DFT results

We ran GGA-PBEsol on half-Heusler TiPtGe (space group F-43m) (+2% uniaxial strain along [001]) (remark: without LO-TO splitting) and found that its highest Γ-point phonon frequency is 248 cm⁻¹.
We ran PET-OMat-S (machine-learned potential) on Lu<sub>2</sub>O<sub>2</sub>Te (space group P-3m1) (+0.5% biaxial strain in the (10-10) plane) (remark: without LO-TO splitting) and found that its highest Γ-point phonon frequency is 459 cm⁻¹.
When rock-salt GaN (space group Fm-3m) (-3% biaxial strain in the (111) plane, other dimensions held) is calculated with DFT-LDA (remark: doubtful: the pseudopotential, basis or grid may have caused an error; without LO-TO splitting), the highest Γ-point phonon frequency is 402 cm⁻¹. Experiment gives unstrained GaN (F-43m) a highest zone-centre phonon of 552 cm⁻¹.
We ran MACE-MPA-0+D3(BJ) (machine-learned potential) on 2-MnP<sub>4</sub> (+2% biaxial strain in the (010) plane) (remark: without LO-TO splitting) and found that its highest Γ-point phonon frequency is 454 cm⁻¹.
We ran N12 on Cu<sub>2</sub>NiSr (space group R3m) (remark: without LO-TO splitting) and found that its highest Γ-point phonon frequency is 242 cm⁻¹.
When Cu<sub>2</sub>LaMg (space group Fm-3m) (+2.4% biaxial strain in the (111) plane) is calculated with PET-OMAD-S (machine-learned potential) (remark: without LO-TO splitting), the highest Γ-point phonon frequency is 223 cm⁻¹.
When W<sub>2</sub>NbZrN<sub>2</sub> (space group Amm2) is calculated with MACE-MPA-0 (machine-learned potential) (remark: without LO-TO splitting), the highest Γ-point phonon frequency is 458 cm⁻¹.
We ran PET-MAD-S 1.6 (machine-learned potential) on BaHgSbH (space group P4/nmm) (remark: without LO-TO splitting) and found that its highest Γ-point phonon frequency is 667 cm⁻¹.
When Hf2CrN3 (space group Immm) (-0.75% biaxial strain in the (001) plane) is calculated with r²SCAN (remark: without LO-TO splitting), the highest Γ-point phonon frequency is 658 cm⁻¹.
When ordered Al<sub>1.5</sub>Ga<sub>0.5</sub>NAs (space group Amm2) is calculated with PET-OMAD-S (machine-learned potential) (remark: without LO-TO splitting), the highest Γ-point phonon frequency is 556 cm⁻¹.
We ran GGA-PBEsol on Ga<sub>2</sub>Cu<sub>2</sub>CaLa (space group P-3m1) (remark: without LO-TO splitting) and found that its highest Γ-point phonon frequency is 200 cm⁻¹.
When ordered Mg<sub>0.4</sub>Zn<sub>0.6</sub>S<sub>0.6</sub>Te<sub>0.4</sub> (space group R3m) (+1% uniaxial strain along [1-100]) is calculated with r²SCAN (remark: without LO-TO splitting), the highest Γ-point phonon frequency is 365 cm⁻¹.
We ran SG4 on ordered Ga<sub>2.5</sub>Al<sub>0.5</sub>NP<sub>2</sub> (space group P3m1) (remark: without LO-TO splitting) and found that its highest Γ-point phonon frequency is 614 cm⁻¹.
When L10 PtFe is calculated with AM05 (remark: without LO-TO splitting), the highest Γ-point phonon frequency is 237 cm⁻¹.
When Al<sub>5</sub>ScN<sub>6</sub> (space group P3m1) is calculated with r²SCAN (remark: without LO-TO splitting), the highest Γ-point phonon frequency is 861 cm⁻¹.
When MgCd3S2Se2 (space group R3m) is calculated with MACE-MPA-0 (machine-learned potential) (remark: without LO-TO splitting), the highest Γ-point phonon frequency is 285 cm⁻¹.
When Ag<sub>2</sub>BaSiSe<sub>4</sub> (space group I-42m) (+1.5% biaxial strain in the (001) plane) is calculated with PET-OMAD-S (machine-learned potential) (remark: without LO-TO splitting), the highest Γ-point phonon frequency is 395 cm⁻¹.
We ran GGA-PBEsol on WPbF<sub>6</sub> (space group R-3) (remark: without LO-TO splitting) and found that its highest Γ-point phonon frequency is 554 cm⁻¹.
We ran r²SCAN on In<sub>2</sub>CuAgNi<sub>2</sub> (space group P3m1) (-3% biaxial strain in the (11-20) plane, other dimensions held) (remark: without LO-TO splitting) and found that its highest Γ-point phonon frequency is 240 cm⁻¹.
When AgTa<sub>2</sub> (space group P4/nmm) is calculated with MACE-MPA-0 (machine-learned potential) (remark: without LO-TO splitting), the highest Γ-point phonon frequency is 134 cm⁻¹.
We ran SevenNet-l3i5 (machine-learned potential) on HfW2C2 (space group Immm) (on the lattice of TiW2C2) (remark: without LO-TO splitting) and found that its highest Γ-point phonon frequency is 667 cm⁻¹.
We ran HSE on WNb<sub>3</sub> (space group Pm-3n) (+3.38% shear strain between [001] and [110]) (remark: without LO-TO splitting) and found that its highest Γ-point phonon frequency is 250 cm⁻¹.
When CdHf (space group P4/nmm) is calculated with PET-OMAD-S (machine-learned potential) (remark: without LO-TO splitting), the highest Γ-point phonon frequency is 159 cm⁻¹.
We ran N12 on ordered HgSe<sub>0.75</sub>S<sub>0.25</sub> (space group Amm2) (remark: without LO-TO splitting) and found that its highest Γ-point phonon frequency is 222 cm⁻¹.